At the PET-OMat-S (machine-learned potential) level, ordered MgSe₀.₅Te₀.₅ (#123) shows an elastic constant C44 of 33.39 GPa, a Poisson's ratio (Hill average) of 0.235, a longitudinal speed of sound in a polycrystal of 4.806 km/s, a transverse speed of sound in a polycrystal of 2.827 km/s and an elastic Debye temperature of 323.7 K.

At the AM05 level, Ti3C2Ge (P63/mmc) (+0.8% biaxial strain in the (0001) plane) shows a theoretical band gap of 0.00 eV. Measurements on unstrained Ti3C2Ge (MAX phase, P63/mmc) find a band gap of 0 eV (a metal, no gap).

According to GGA-PBEsol, Sr₂Ge (distrontium germanide) (#225) has a volume of 36.2 Å³/atom. Experiment gives Sr2Ge (Pnma) a volume of 33.67 Å³/atom (diffraction).

According to SevenNet-0 (machine-learned potential), Li2Ca2Br5Cl (P1) has a shear modulus (Hill average) of 8.16 GPa, a Young's modulus (Hill average) of 21.28 GPa, a highest zone-centre vibration of the computed cell of 244.7 cm⁻¹, an energy of mixing from LiCaCl3 and LiCaBr3 in the R3c structure of 1.687 meV/atom, a Poisson's ratio (Hill average) of 0.304 and a longitudinal speed of sound in a polycrystal of 3.061 km/s.

At the DFT-LDA level, GaNbO₄ (gallium niobate) (#12) (remark: doubtful: it includes the strain energy of another functional's geometry) shows a formation energy of -2.62 eV/atom.

At the HISS level, HgBe₄Se₂Te₃ (#160) shows a theoretical band gap of 1.13 eV.

At the r²SCAN level, MoV₂N (#12) shows a phonon-limited resistivity at 300 K of 25.8 μΩ cm.

At the PET-OMAD-S (machine-learned potential) level, ZrO₂ (zirconia) (#29) (sheared by +2.4% between the [001] and [010] axes) shows an energy relative to the unstrained cell of 1.633 meV/atom and a shear stress of 1.910 GPa.

At the DFT-LDA level, cubic tungsten trioxide (sheared by +4.5% between the [001] and [110] axes) shows an energy relative to the unstrained cell of 5.905 meV/atom and a shear stress of 3.099 GPa.

At the PET-OMAD-S+D3(BJ) (machine-learned potential) level, SiGeO4 (I-4) shows a volume of 14.8 Å³/atom.

At the HSE level, InAl₂GaBAs₅ (#8) (ε_biax = +2% in the (001) plane) shows a volume of 22.3 Å³/atom.

According to GGA-PBEsol, Sr₂CrTaO₆ (#87) (remark: not the ground state) has a volume of 12.0 Å³/atom.

At the SevenNet-l3i5 (machine-learned potential) level, BaPtSi₃ (#107) shows a volume of 20.1 Å³/atom.

According to optB88-vdW, InGa5P5Sb (P3m1) (+2.4% biaxial strain in the (0001) plane) has a volume of 24.5 Å³/atom.

According to SCAN, Cs₂SrSn₂Se₃S (#8) (remark: doubtful: it includes the strain energy of another functional's geometry) has a formation energy of -1.23 eV/atom.

At the DSH level, LiTiRhPb (#216) shows a theoretical band gap of 1.18 eV.

According to M08-HX, double perovskite strontium aluminum niobate has a theoretical smallest direct gap of 7.650 eV.

According to r²SCAN, ordered Ge₀.₅Si₂.₅N₄ (#216) (uniaxial strain ∥ [111]: -1.6%) has a lattice constant a of 7.775 Å, a density of 4.596 g/cm³, a mean distance to the nearest neighbour of 1.821 Å, a shortest distance from Ge to its first shell of neighbours of 1.823 Å, a longest distance from Ge to its first shell of neighbours of 1.840 Å and a mean transverse strain of 0.171 %.

According to HSE12s, MgCu₂Se₂ (#166) has a theoretical smallest direct gap of 1.588 eV.

According to r²SCAN, TiMo₃C₂P₂ (#156) has a density of states within about 0.2 eV of the Fermi level of 0.481 states/eV per atom.

At the GGA-PBEsol level, CaLuTeSe (R3m) shows a lowest optical phonon at the zone centre (negative if imaginary) of 117.4 cm⁻¹, a resistivity from phonons at 300 K (in the basal plane) of 27.74 μΩ cm, a resistivity from phonons at 300 K (along c) of 45.97 μΩ cm, an electron-phonon coupling constant λ of 0.382 and an electrons' mean free path at 300 K of 6.449 nm.

According to N12-SX, ordered K₀.₅Na₀.₅MgP (#99) has a theoretical smallest direct gap of 2.247 eV.

At the PBEsol+DMFT level, Mo (molybdenum) (#229) (uniaxial strain ∥ [110]: -1%) shows a largest lasting moment of a d shell in the paramagnet of 0.028 μB, a largest instantaneous moment of a d shell of 1.745 μB and a mass enhancement of the quasiparticles of 1.102.

According to optB86b-vdW, K₂AuBr₂Cl₂ (#65) (ε_biax = -1% in the (001) plane) has a volume of 30.0 Å³/atom.